[optB86b-vdW] FeNiPt8 (space group P2/m, #10): mean density of states in a window of roughly ±0.4 eV centred on EF = 1.217 states/eV per atom, spin polarisation near the Fermi level = -10.54 %, largest atomic spin magnetic moment = 3.003 Bohr magnetons
[HSEsol] LaNi2P2 (space group I4/mmm, #139): mean density of states in a window of roughly ±0.4 eV centred on EF = 0.272 states/eV per atom
[rVV10] Sn4N4At3Br (space group Fmm2, #42): mean density of states in a window of roughly ±0.4 eV centred on EF = 0.115 states/eV per atom, Hill shear modulus = 20.94 GPa, E_Hill = 53.38 GPa, ν (Hill average) = 0.275
[HSEsol] IrPtO4 (space group Cmmm, #65) (remark: doubtful: the cells may be in different spin or electronic states, so their differences needn't come from the stated change): mean density of states in a window of roughly ±0.4 eV centred on EF = 0.330 states/eV per atom
[r2SCAN+D3(BJ)-ATM] PtTiNb2S8 (space group P3m1, #156), +2.4% biaxial strain in the (0001) plane: mean density of states in a window of roughly ±0.4 eV centred on EF = 0.422 states/eV per atom, total energy per atom referenced to zero strain = 13.20 meV per atom, mean in-plane stress σ∥ (positive = tensile) = 4.320 GPa
[vdW-DF3-opt2] Hf3TaTi6Ir2 (space group R3m, #160): mean density of states in a window of roughly ±0.4 eV centred on EF = 1.112 states/eV per atom, excess enthalpy over a mechanical mixture of R-3m Ta2Ti3Ir and R-3m Hf2Ti3Ir = 0.015 meV per atom
[HSEsol] Co3Ir3Ni2Si4 (space group I-42m, #121): mean density of states in a window of roughly ±0.4 eV centred on EF = 0.426 states/eV per atom, Hill shear modulus = 75.97 GPa, E_Hill = 205.7 GPa, highest Γ-point phonon frequency of the simulation cell = 438.9 cm-1, ν (Hill average) = 0.354, polycrystalline longitudinal elastic wave velocity vl = 5.606 km/s
[PBEsol+SOC] Be2V (space group P63/mmc), on the lattice of Be2Mo: mean density of states in a window of roughly ±0.4 eV centred on EF = 0.879 states/eV per atom
[SOGGA] ScAgGa (space group Imm2): mean density of states in a window of roughly ±0.4 eV centred on EF = 0.588 states/eV per atom
[HSE12s] SbN2S2 (space group C2/m, #12): mean density of states in a window of roughly ±0.4 eV centred on EF = 0.328 states/eV per atom
[r²SCAN] spinel MgV2O4 (space group Fd-3m, #227), +3% biaxial strain in the (001) plane, other dimensions held (remark: not the ground state): mean density of states in a window of roughly ±0.4 eV centred on EF = 0.489 states/eV per atom, spin polarisation near the Fermi level = 99.96 %, largest atomic spin magnetic moment = 1.677 Bohr magnetons, total energy per atom referenced to zero strain = 20.97 meV per atom, mean in-plane stress σ∥ (positive = tensile) = 9.736 GPa; vs lab value: MgV2O4 (Fd-3m): ordered moment = 0.47 μB (for V, the component along c, at a low temperature, by neutron diffraction, on a single crystal)
[r²SCAN] In6N3PAs2 (space group P31m), at 2 GPa: mean density of states in a window of roughly ±0.4 eV centred on EF = 0.124 states/eV per atom
[r2SCAN+rVV10] Pb3SiGe4 (space group Pmm2): mean density of states in a window of roughly ±0.4 eV centred on EF = 0.186 states/eV per atom
[GGA-PBEsol] ZrTaIrSi2 (space group F222): mean density of states in a window of roughly ±0.4 eV centred on EF = 0.852 states/eV per atom, highest Γ-point phonon frequency of the simulation cell = 545.7 cm-1
[HSE] Sc3LaAl8 (space group P3m1, #156): mean density of states in a window of roughly ±0.4 eV centred on EF = 0.480 states/eV per atom
[r2SCAN+D3(BJ)] VMoS3Se (space group P1, #1): mean density of states in a window of roughly ±0.4 eV centred on EF = 0.525 states/eV per atom, highest Γ-point phonon frequency of the simulation cell = 418.3 cm-1